Simulation summary

Calculations on Ta2NbWIr (Fmm2) with r²SCAN+rVV10+SOC yield a density of states within about 0.4 eV of the Fermi energy of 0.577 states/eV per atom.

Calculations on the hafnium zirconium zinc nitride HfZr₁₇Zn₃N₃ (P1, no. 1) with DFT-r2SCAN yield a density of states within about 0.4 eV of the Fermi energy of 0.765 states/eV per atom.

With r²SCAN+SOC, we obtain for Si substituting for Ge (site 1 of 3) in Pt2Ni12Ge7 (P-6) (1 in 14) a density of states within about 0.4 eV of the Fermi energy of 0.436 states/eV per atom.

With r²SCAN+rVV10, we obtain for the In_Pd⁰ defect in palladium nickel indium antimonide PdNi₂InSb (P3m1, no. 156) (30-atom supercell) a density of states within about 0.4 eV of the Fermi energy of 0.463 states/eV per atom.

With DFT-HSE06, we obtain for the Al_Pd⁰ defect in PdCuZnAl intermetallic (P4mm, no. 99) (32-atom supercell) a density of states within about 0.4 eV of the Fermi energy of 0.226 states/eV per atom.

With optB88-vdW+SOC, we obtain for PuIr3B2 (P6/mmm) a density of states within about 0.4 eV of the Fermi energy of 1.346 states/eV per atom, a maximum spin magnetic moment on a single atom of 0.074 μB and a maximum magnitude of the site-projected orbital moment of 0.031 μB.

With HISS, we obtain for the titanium cobalt germanide Ti₄Co₇Ge₆ (Im3̄m, no. 229) a density of states within about 0.4 eV of the Fermi energy of 0.673 states/eV per atom.

Calculations on the hafnium titanium copper silicide Hf₂TiCu₄Si₄ (C2/m, no. 12) with r²SCAN+rVV10 yield a density of states within about 0.4 eV of the Fermi energy of 0.411 states/eV per atom.

Calculations on ScZrRuCo intermetallic (F4̄3m, no. 216) with DFT-HSE06 yield a density of states within about 0.4 eV of the Fermi energy of 0.318 states/eV per atom.

With DFT-PBEsol, we obtain for Co3B (Pnma) a density of states within about 0.4 eV of the Fermi energy of 1.056 states/eV per atom, a spin polarisation in the vicinity of the Fermi level of -54.24 % and a maximum spin magnetic moment on a single atom of 1.212 μB. In the lab, it shows an ordered moment of 1.116 μB (for Co, saturation magnetization).

Calculations on Au3SnSb2 (I4/mmm) with PBEsol+D3(BJ) yield a density of states within about 0.4 eV of the Fermi energy of 0.429 states/eV per atom.

With SOGGA11, we obtain for the Ge_C defect (site 3 of 5) in TiW₂Si₂C₅ (R3m, no. 160) (sublattice concentration 1/20) a density of states within about 0.4 eV of the Fermi energy of 0.388 states/eV per atom.

With optB88-vdW, we obtain for the P_Se defect (site 3 of 7) in Pt₂Zr₂SSe₇ (P3m1, no. 156) (sublattice concentration 1/21) a density of states within about 0.4 eV of the Fermi energy of 0.170 states/eV per atom.

With DFT-r2SCAN, we obtain for W substituting for Nb in SrNbIr (P4/nmm) (1 in 8) a density of states within about 0.4 eV of the Fermi energy of 0.744 states/eV per atom.

With DFT-PBEsol, we obtain for the Ge_Ga defect in MnCuGa intermetallic (P6̄2m, no. 189) (sublattice concentration 1/9) a density of states within about 0.4 eV of the Fermi energy of 0.578 states/eV per atom, a spin polarisation in the vicinity of the Fermi level of -37.80 % and a maximum spin magnetic moment on a single atom of 2.965 μB.

With DFT-PBEsol, we obtain for Nb₂Cr₃Mo intermetallic (R3̄m, no. 166) a density of states within about 0.4 eV of the Fermi energy of 1.151 states/eV per atom, a maximum zone-centre phonon frequency ω_max of the modelled cell of 402.4 cm⁻¹ and an alloy formation enthalpy from the Fd3̄m parent compounds NbCr₂ and NbMo₂ of 23.41 meV/atom.